We ran HSE06 hybrid DFT on Ag3TlBi2O6 (C2/m) and found that its orientationally averaged effective hole mass (harmonic average) is 1.665 m₀ and its highest zone-center phonon frequency of the computed cell is 552.4 cm⁻¹. We ran optB86b-vdW on BaAgIn2Ge (Imm2) and found that its formation energy per atom is -0.37 eV atom⁻¹. We ran r²SCAN+rVV10 on the niobium zinc carbide Nb₂ZnC (No. 194) (ε_biax = +1% in the (10-10) plane) and found that its DOS within ~0.2 eV of EF is 0.324 states/eV per atom, its strain-induced change in total energy is 2.413 meV/atom and its avg. in-plane stress (+ = tension) is 2.889 GPa. We ran TM on the rubidium thallium niobium selenide RbTl₂NbSe₄ (No. 121) (external pressure of 2 GPa) and found that its cell volume per atom is 28.9 A^3/atom. We ran DFT (PBEsol) on δ-CsPbI3 (Pnma) and found that its mean clamped-ion dielectric constant is 5.010 and its static refractive index n(0) averaged over directions is 2.238. Experimentally, CsPbI3 (phase not stated) has a refractive index of 2.46 (at 435 nm). When pyrite FeS2 (Pa-3) (at 15 GPa) is calculated with r2SCAN meta-GGA, the cell volume per atom is 12.1 A^3/atom. Experiment gives FeS2 (Pa-3) at ambient pressure a volume of 13.24 Å³/atom (diffraction). We ran HSE06 hybrid DFT on intermetallic EuAgSn₃ (No. 107) and found that its formation energy per atom is -0.32 eV atom⁻¹. When orthorhombic SiSe₂ is calculated with DFT-LDA, the calculated bandgap is 1.55 eV. Experimentally, SiSe2 (phase not stated) has a band gap of 2.4 eV. We ran DFT (PBEsol) on intermetallic BaLaIr (No. 156) and found that its cell volume per atom is 36.5 A^3/atom. We ran HSE06 hybrid DFT on intermetallic ScTiZr₆Cu₄ (No. 107) (ε_biax = +1.2% in the (001) plane) and found that its calculated bandgap is 0.00 eV. We ran TM on intermetallic Mg₂Y₂CuAu₃ (No. 107) and found that its cell volume per atom is 19.5 A^3/atom. We ran DFT (PBEsol) on ordered Zr₀.₅Ti₀.₅Sb (No. 166) and found that its bulk modulus B is 99 GPa. We ran DSH on BaSi₄O₉ (No. 5) (at the lattice parameters of PbSi₄O₉) and found that its calculated min. direct gap is 8.585 eV. We ran DFT (PBEsol) on Ga₄NAs₂Sb (No. 121) and found that its bulk modulus B is 81 GPa. We ran r2SCAN meta-GGA on Mg3PBr3 (Pm) and found that its formation energy per atom is -1.37 eV atom⁻¹. When CuAuZnGeSe₄ (No. 82) (at the lattice parameters of CuAuZnGeS₄) is calculated with DFT (PBEsol) (remark: without LO-TO splitting), the ω_max(Γ) is 306 cm⁻¹. When the vanadium carbide V₆C₅ (No. 12) (at the lattice parameters of Nb₆C₅) is calculated with PET-OMAD-S (machine-learned potential) (remark: without LO-TO splitting), the ω_max(Γ) is 737 cm⁻¹. We ran r2SCAN meta-GGA on SiC (No. 44) (ε_biax = +0.8% in the (100) plane) and found that its cell parameter a is 3.087 Å, its lattice constant b is 9.464 Å, its cell parameter along the c axis is 4.536 Å, its D_calc is 3.015 g/cm³, its mean nearest-neighbour (NN) spacing is 1.776 Å and its min. Si–1NN distance is 1.900 Å. Measurements on unstrained SiC (α (hexagonal), P63mc) find a density of 3.21 g/cm³. We ran HSE06 hybrid DFT on intermetallic ScTiRu (No. 189) and found that its DOS within ~0.2 eV of EF is 0.824 states/eV per atom, its VRH shear modulus G is 25.75 GPa, its isotropic Young's modulus in the Voigt–Reuss–Hill (VRH) scheme is 72.58 GPa, its elastic constant C11 is 174.6 GPa, its elastic constant C12 is 134.9 GPa and its elastic constant C13 is 108.4 GPa. We ran vdW-DF-cx on the hafnium vanadium aluminum carbide HfV₃Al₂C₂ (No. 156) and found that its DOS within ~0.2 eV of EF is 0.510 states/eV per atom. When NaBTiO₄ (No. 82) is calculated with r2SCAN meta-GGA, the calculated bandgap is 4.55 eV. We ran r²SCAN+SOC on Sn₅Si₂C (No. 156) (external pressure of 4 GPa) and found that its DOS within ~0.2 eV of EF is 0.182 states/eV per atom. We ran PET-OMat-S (machine-learned potential) on B₂NP (No. 160) (remark: without LO-TO splitting) and found that its ω_max(Γ) is 1062 cm⁻¹. When ordered Zr₀.₅Ti₀.₅S₃ (No. 6) ([010]–[001] shear strain: +1.8%) is calculated with HSE06+D3(BJ) (remark: without LO-TO splitting), the ω_max(Γ) is 592 cm⁻¹.